{"compound": "demicheleite-(Br) (BiSBr)", "space_group": "Pnma", "experimental value": "a = 8.02, b = 4.01, c = 9.7 Å (diffraction, on the paper's own axes), density 6.83 g/cm³ (298 K, X-ray)", "method": "PBE+D3(BJ)", "a-axis lattice constant [Å]": 8.156, "b-axis lattice constant [Å]": 4.054, "lattice parameter c [Å]": 9.717, "mass density [g/cc]": 6.635, "mean distance to the closest neighbouring atom [Å]": 2.768, "min. Bi–1NN distance [Å]": 2.629}